First-principles data

Hf2PdNiSi4 [Pm] by PET-OMat-S (machine-learned potential) → G_H 50.39 GPa, E_Hill 134.5 GPa, Poisson's ratio from the Hill-averaged bulk and shear moduli 0.334, polycrystalline longitudinal sound velocity 4.917 km s⁻¹, transverse acoustic velocity v_T in polycrystalline form 2.453 km s⁻¹, Debye temperature derived from elastic moduli 327.0 K
NbNi2Si [Fm-3m] by r²SCAN → volume per atom 13 A^3/atom
trigonal CoNi₄Al₅ [#156], -3.6% biaxial strain in the (0001) plane by HSE → DOS near E_F (about ±0.2 eV) 0.312 states/eV per atom, spin polarisation near the Fermi level -21.28 %, highest spin moment of any atom 1.793 μ_B
In2Ga3Al3As8 [P3m1], P3m1 order with 0% unlike pairs by HSE → formation enthalpy -0.5 eV per atom
cubic Ba₂PbUO₆ [#225] by LAK → hole effective mass (harmonic mean over directions) 1.660 m_e
rhombohedral Ir₃Sn₄ [#166] by GGA-PBEsol → DOS near E_F (about ±0.2 eV) 0.415 states/eV per atom
orthorhombic BaSr₃SeTe₃ [#38], +1% biaxial strain in the (010) plane by GGA-PBEsol (remark: doubtful) → average electron effective mass 0.36 m_e
C42F28 [P-1] by rVV10 → volume per atom 12 A^3/atom
L12 VPd₃, +4.5% uniaxial strain along [001], other dimensions held by r2SCAN+SOC (remark: doubtful: the cells may be in different spin or electronic states, so their differences needn't come from the stated change) → magnetic moment per atom 0.4 μB per atom
trigonal Ca₂SeF₂ [#164], on the lattice of Ca2SF2 by LDA (remark: doubtful) → hole effective mass (harmonic mean over directions) 0.799 m_e
tetragonal Y₂AuPd₃ [#99], +0.5% uniaxial strain along [100] by HISS (remark: doubtful) → DOS near E_F (about ±0.2 eV) 0.298 states/eV per atom
L21 TiFe₂Ge by SevenNet-0 (machine-learned potential) → volume per atom 12 A^3/atom
Bi2CN2O2 [P-3m1] by HSE → volume per atom 16 A^3/atom
hexagonal UFe₆Ge₆ [#191] by rVV10 → DOS near E_F (about ±0.4 eV) 1.120 states/eV per atom, spin polarisation near the Fermi level -4.97 %, highest spin moment of any atom 1.792 μ_B
cubic Rb₂PdH₆ [#225], +1% biaxial strain in the (001) plane by r²SCAN (remark: doubtful) → hole effective mass (harmonic mean over directions) 2.780 m_e
beta-germanium nitride, +1% biaxial strain in the (11-20) plane by GGA-PBEsol → average electron effective mass 0.24 m_e
hexagonal EuCu₂Al₃ [#191] by PBEsol+U → magnetic moment per atom 1.2 μB per atom
Cr3Al4In4 [Cm] by PBEsol+DMFT (remark: not the ground state) → maximum long-time d-shell magnetic moment in the paramagnetic phase 3.609 μ_B, instantaneous d-shell moment (maximum over sites) 3.825 μ_B
B19 VPt [#51] by TM → volume per atom 14 A^3/atom [experimental value: VPt (P4/mmm): volume 14.08 Å³/atom (diffraction)]
LiSeAsS [Cm], +1% biaxial strain in the (100) plane by LDA → volume per atom 19 A^3/atom
rhombohedral iridium trifluoride [#167] by GGA-PBEsol (remark: doubtful) → one-third of the trace of the high-frequency dielectric tensor 6.803, zero-frequency electronic refractive index (directional average) 2.608
anti-La2O3-type magnesium nitride by RPA@r2SCAN → formation enthalpy -0.8 eV per atom [experimental value: Mg3N2 (Ia-3): formation enthalpy -461.1 kJ/mol (298 K)]
monoclinic HfWO₅ [#6], +2% biaxial strain in the (001) plane, other dimensions held by GGA-PBEsol (remark: doubtful) → average electron effective mass 0.97 m_e
orthorhombic Mg₂PN₃ [#64] by HSE → calculated VBM–CBM gap 4.6 eV [experimental value: Mg2PN3 (Cmc21): band gap 5.0 eV (powder, diffuse reflectance)]
epsilon-nickel nitride by PBEsol+DMFT → maximum long-time d-shell magnetic moment in the paramagnetic phase 0.092 μ_B, instantaneous d-shell moment (maximum over sites) 1.071 μ_B, quasiparticle mass renormalization 1.526
hexagonal MnNiSn [#194] by MACE-MPA-0 (machine-learned potential) → formation enthalpy -0.1 eV per atom
monoclinic Y₆As₂Sb₃Bi [#12] by r²SCAN → volume per atom 28 A^3/atom
hexagonal Hf₄NiGaN₂ [#187] by GGA-PBEsol → volume per atom 15 A^3/atom
hexagonal Hf₃Pt₂PdAl₃ [#189] by SevenNet-l3i5 (machine-learned potential) → elastic tensor component C44 31.93 GPa, Poisson's ratio from the Hill-averaged bulk and shear moduli 0.436, polycrystalline longitudinal sound velocity 3.950 km s⁻¹, transverse acoustic velocity v_T in polycrystalline form 1.332 km s⁻¹, Debye temperature derived from elastic moduli 173.4 K
W3MoGe2Si6 [Pm], +2% uniaxial strain along [010] by LDA → calculated VBM–CBM gap 0.0 eV
Rb2MnF4 [I4/mmm] by r2SCAN0 → calculated VBM–CBM gap 5.2 eV
rhombohedral K₂InYI₆ [#146] by GGA-PBEsol → volume per atom 45 A^3/atom